ThP2 in Pnma, No. 62 was studied in r2SCAN meta-GGA, where its shear modulus G equals 59 GPa and its Young's modulus E equals 149 GPa.
Within r2SCAN meta-GGA, NiCrO4 (nickel chromate) in Cmcm, No. 63 is found to have a formation energy per atom of -1.65 eV/atom.
Within r2SCAN meta-GGA, ZnBe4S5 in I-4 is found to have a theoretical density of 2.83 g/cc, an energy relative to competing phases of 13 meV/atom and a cohesive energy of the solid of 4.31 eV/atom.
Within r2SCANh, Ra2AcNbO6 in C2/m, No. 12 is found to have a formation energy per atom of -3.20 eV/atom.
Within r2SCAN meta-GGA, KFeSc2S5 in P3m1 is found to have a formation energy per atom of -1.61 eV/atom.
Within r2SCAN meta-GGA, Y2Sc3Cu5Ge5 in R3m, No. 160 is found to have a formation energy per atom of -0.70 eV/atom.
Within DFT (PBE), CuSbF8 in Cmme, No. 67 is found to have a highest magnetic moment on any atom of 0.87 Bohr magnetons, a spontaneous magnetization of 0.00 T and an E(lowest non-FM order) − E(FM) of -145 meV per magnetic atom.
Within r2SCAN+rVV10, LaBiOSe2 in P4/nmm, No. 129 is found to have a theoretical density of 6.97 g/cc, an energy relative to competing phases of -6 meV/atom and a cohesive energy of the solid of 4.95 eV/atom.
Within r2SCAN+U, MnF2 in P-3m1 is found to have a volume per atom of 13.0 Å^3/atom. Measurements on MnF2 (P42/mnm) find a volume of 13.11 Å³/atom (diffraction).
Within r2SCAN meta-GGA, ThCo3Ni2 in Cmmm is found to have a volume per atom of 14.1 Å^3/atom.
KSc2InSe4 in P-6m2, No. 187 was studied in HSE06 hybrid DFT, where its computed minimum direct energy gap equals 2.32 eV.
CuAu-type MgIn was studied in r2SCAN meta-GGA, where its volume per atom equals 22.7 Å^3/atom. In experiments on it, the volume is 23.03 Å³/atom (diffraction).
BaZn2Sn2 in P4/nmm, No. 129 was studied in DFT (PBE), where its volume per atom equals 26.3 Å^3/atom. As measured, BaZn2Sn2 (P4/nmm) has a volume of 24.92 Å³/atom (diffraction).
CsPF6 (cesium hexafluorophosphate) in P63/mmc, No. 194 was studied in r2SCAN0, where its volume per atom equals 16.8 Å^3/atom.
Within DFT (PBE), Li5CuBeO3(O2)4 in Cm, No. 8 is found to have a highest magnetic moment on any atom of 0.34 Bohr magnetons, a spontaneous magnetization of 0.01 T, an abs(P(E_F)) of 14 % and an E(lowest non-FM order) − E(FM) of -3 meV per magnetic atom.
Mn4FeSb5 in C2/m, No. 12 was studied in r2SCAN meta-GGA, where its magnetic moment per atom equals 1.72 μB/atom.
La2O2Se (lanthanum oxyselenide) in I4/mmm, No. 139 was studied in DFT (PBE), where its theoretical density equals 6.17 g/cc and its cohesive energy of the solid equals 6.55 eV/atom.
Within r2SCAN meta-GGA, Mn3Fe3SiP2 in P-62m is found to have a theoretical density of 6.65 g/cc, an energy relative to competing phases of 4 meV/atom, a cohesive energy of the solid of 4.38 eV/atom and a total density of states (TDOS) at E_F of 0.25 per eV per atom.
Mo3P4 in P-6m2, No. 187 was studied in r2SCAN meta-GGA, where its Mo d-band centre (occupied states only) equals -3.48 eV.
PtGa in P213, No. 198 was studied in DFT (PBE), where its magnetic moment per atom equals 0.00 μB/atom.
quaternary Heusler MnFeCoSi was studied in DFT (PBE), where its volume per atom equals 11.0 Å^3/atom.
Within DFT (PBE), Sc2RuB6 in Pmma, No. 51 is found to have a volume per atom of 9.6 Å^3/atom.
Na2BeF4 (sodium fluoroberyllate) in Fddd, No. 70 was studied in r2SCAN meta-GGA, where its magnetic moment per atom equals 0.00 μB/atom.
Within PBEsol, harmonic, RbBiHf2O6 in Amm2, No. 38 is found to have a softest optical mode frequency at q = 0 in GGA-PBEsol (negative if unstable) of 49 cm-1, a highest zone-centre vibrational frequency in PBEsol neglecting LO–TO splitting of 746 cm-1, a lowest cell-doubling zone-boundary phonon frequency from PBEsol (imaginary frequencies given as negative) of -69 cm-1, a largest imaginary phonon frequency from PBEsol (shown as negative, 0 if none) of -69 cm-1 and an upper edge of the PBEsol phonon spectrum of 806 cm-1.